{"formula": "TiFeSb", "sg": "P6₃mc", "xc": "r2SCAN", "remark": "doubtful", "magnetic moment [μB/atom]": 0.41}
{"formula": "D019 Fe₃Ga", "case": "-2% [0001] uniaxial strain", "xc": "PBEsol", "magnetic moment [μB/atom]": 1.54}
{"formula": "Ba₂MnTaO₆", "sg": "I4/mmm", "xc": "PBE+U", "magnetic moment [μB/atom]": 0.00}
{"formula": "Mn₄FeGa", "sg": "C2/m", "xc": "PBEsol", "remark": "doubtful", "magnetic moment [μB/atom]": 0.46}
{"formula": "BaLaFeO₄", "sg": "I4mm", "xc": "r2SCAN", "magnetic moment [μB/atom]": 0.68}
{"formula": "CsCr₅Te₈", "sg": "C2/m", "case": "external pressure of 0.5 GPa", "xc": "PBEsol", "magnetic moment [μB/atom]": 1.07}
{"formula": "Os2Fe4GaSn", "sg": "Amm2", "xc": "PBEsol", "magnetic moment [μB/atom]": 1.20}
{"formula": "nickel thiophosphate", "sg": "C2/m", "case": "+2% [100] uniaxial strain", "xc": "r²SCAN+rVV10", "magnetic moment [μB/atom]": 0.00}
{"formula": "Eu2Mn6Co8Ga3", "sg": "R-3m", "xc": "PBE+U", "magnetic moment [μB/atom]": 0.82}
{"formula": "Co₄CuAg", "sg": "P4/mmm", "xc": "r2SCAN", "magnetic moment [μB/atom]": 1.20}
{"formula": "MnPb₄", "sg": "Fmmm", "xc": "PBEsol+SOC", "remark": "not the ground state", "magnetic moment [μB/atom]": 0.00}
{"formula": "UPSe", "sg": "P4/nmm", "case": "+1.6% [001] uniaxial strain", "experimental value": "unstrained UPSe (I4/mmm): saturation moment per atom 0.3433 μB (5 K, spontaneous moment from easy-axis magnetisation)", "xc": "rMS-RPBEl", "magnetic moment [μB/atom]": 0.74}
{"formula": "Co₃CuInBi", "sg": "P3m1", "xc": "r2SCAN", "magnetic moment [μB/atom]": 0.47}
{"formula": "Co3Ga", "sg": "Cmcm", "xc": "PBEsol", "magnetic moment [μB/atom]": 0.83}
{"formula": "Co₃Ni₄Pd", "sg": "P2/m", "xc": "r2SCAN", "magnetic moment [μB/atom]": 1.11}
{"formula": "Ir₂CoPdSi₂", "sg": "P3m1", "case": "-3% biaxial strain parallel to (0001), zero out-of-plane strain", "xc": "r2SCAN", "magnetic moment [μB/atom]": 0.17}
{"formula": "Fe₂AlB₂", "sg": "Cmmm", "case": "+3.6% [100] uniaxial strain", "experimental value": "unstrained Fe2AlB2 (orthorhombic Fe2AlB2 type, Cmmm): saturation moment per atom 0.5 μB (powder, SQUID magnetometry)", "xc": "r2SCAN", "magnetic moment [μB/atom]": 0.59}
{"formula": "Mn2AlB2 MAB phase", "sg": "Cmmm", "case": "+1% uniaxial strain along [001]", "xc": "r2SCAN", "magnetic moment [μB/atom]": 0.19}
{"formula": "Sm2CrMoO8", "sg": "I-4m2", "case": "+3% uniaxial strain along [001]", "xc": "HISS", "magnetic moment [μB/atom]": 1.00}
{"formula": "Sc₂MnCdC", "sg": "P4/mmm", "xc": "HSE12s", "magnetic moment [μB/atom]": 0.00}
{"formula": "Co2Ag3Al3", "sg": "P4/mmm", "case": "at 7.5 GPa", "xc": "SCAN+rVV10", "magnetic moment [μB/atom]": 0.26}
{"formula": "CoNi4Al5", "sg": "P3m1", "case": "at 8 GPa", "xc": "LDA", "magnetic moment [μB/atom]": 0.09}
{"formula": "C₄H₁₂Br₄FeP", "sg": "F4̄3m", "case": "(001) biaxial strain, ε = +2%", "xc": "HSE06+D3", "magnetic moment [μB/atom]": 0.23}
{"formula": "RhCo3", "sg": "P-6m2", "case": "-1% uniaxial strain along [0001]", "xc": "PBEsol", "magnetic moment [μB/atom]": 1.37}